First-principles data

With PBE+U, we obtain for Li3Ni2O2F3 (I4/mmm, no. 139) an energy of formation of -2.38 eV per atom.

Calculations on half-Heusler YPdBi with SCAN yield an energy of formation of -1.13 eV per atom.

With revPBE+D3(BJ), we obtain for MgZnO2 (R-3m, no. 166) an energy of formation of -2.06 eV per atom.

Calculations on Sr2BiNbO6 (P4/mmm) with r2SCAN (remark: doubtful: it includes the strain energy of another functional's geometry) yield an energy of formation of -2.45 eV per atom.

Calculations on WSiC2 (P3m1, no. 156) with r2SCAN (remark: doubtful: it includes the strain energy of another functional's geometry) yield an energy of formation of 0.20 eV per atom.

Calculations on In2S (Pn-3m) with PBE+D3 (remark: doubtful: it includes the strain energy of another functional's geometry) yield an energy of formation of 0.33 eV per atom.

Calculations on Si2GeO6 (C2, no. 5) with PBEsol yield an energy of formation of -2.48 eV per atom.

With PBE, we obtain for Au2O3 (Fdd2) (remark: doubtful) an energy of formation of -0.05 eV per atom. Measurements on it find a formation enthalpy of -13 kJ/mol.

Calculations on MoWTe4 (P-6m2) with TPSS (remark: doubtful: it includes the strain energy of another functional's geometry) yield an energy of formation of -0.15 eV per atom.

Calculations on Sr2HfZrO6 (I4/m, no. 87) with PBE (remark: doubtful: it includes the strain energy of another functional's geometry) yield an energy of formation of -3.29 eV per atom.

With PBE, we obtain for delafossite AgTaN2 (R-3m) an energy of formation of -0.46 eV per atom.

Calculations on HgAl5 (P-6m2, no. 187) with PET-OMAD-S (machine-learned potential) yield an energy of formation of 0.09 eV per atom.

Calculations on InGaO3 (R3c) with LDA (remark: doubtful: it includes the strain energy of another functional's geometry) yield an energy of formation of -2.01 eV per atom.

Calculations on calomel (HgCl) with rev-vdW-DF2 yield an energy of formation of -0.64 eV per atom. As measured, HgCl (I4/mmm) has a formation enthalpy of -265.2 kJ/mol for Hg2Cl2 (compiled standard thermodynamic table).

With PBE, we obtain for Nb4TaC2N3 (P-6m2, no. 187) an energy of formation of -0.81 eV per atom.

With PBEsol, we obtain for CuGaS2 (Ama2, no. 40) an energy of formation of -0.57 eV per atom.

With MACE-MPA-0 (machine-learned potential), we obtain for HfZrO4 (P4/mmm, no. 123) an energy of formation of -3.55 eV per atom.

Calculations on DyCrSe3 (Pnma, no. 62) with PBE yield an energy of formation of -1.44 eV per atom.

With LDA, we obtain for SrCd2Sb2 (P-3m1, no. 164) an energy of formation of -0.50 eV per atom.

With MACE-MPA-0 (machine-learned potential), we obtain for MgCdZnO3 (Cm, no. 8) an energy of formation of -1.81 eV per atom.

With revPBE, we obtain for BiPb2NbO6 (P4/mmm, no. 123) (remark: doubtful: it includes the strain energy of another functional's geometry) an energy of formation of -1.40 eV per atom.

Calculations on PtNi3Si4 (R3) with r2SCAN yield an energy of formation of -0.32 eV per atom.

Calculations on Zn5HgS3Te3 (P3m1) with PET-MAD-S 1.6 (machine-learned potential) yield an energy of formation of -0.61 eV per atom.

With PET-OMAD-S+D3(BJ) (machine-learned potential), we obtain for chalcopyrite MgSiN2 an energy of formation of -1.38 eV per atom.

With vdW-DF-cx, we obtain for ScFe3O6 (R3, no. 146) (remark: doubtful: it includes the strain energy of another functional's geometry) an energy of formation of -2.00 eV per atom.

With PBEsol, we obtain for Ac2ZnHg (Fm-3m, no. 225) an energy of formation of -0.38 eV per atom.

Calculations on MgHgSeTe (R3m, no. 160) with MACE-MPA-0 (machine-learned potential) yield an energy of formation of -0.64 eV per atom.

With PBE, we obtain for Ga3P2As (P3m1, no. 156) an energy of formation of -0.39 eV per atom.

Calculations on CaMgCl4 (C2/m, no. 12) (C2/m ordered phase, 50% dissimilar pairs) with r2SCAN+rVV10 yield an energy of formation of -2.48 eV per atom.

With vdW-DF, we obtain for PbSiAs2 (R3m) (remark: doubtful: it includes the strain energy of another functional's geometry) an energy of formation of 0.13 eV per atom.

With PBEsol, we obtain for CdZnW2O8 (P2, no. 3) an energy of formation of -1.93 eV per atom.

With PBE+U, we obtain for Cu5MnF8 (R-3m, no. 166) an energy of formation of -1.64 eV per atom.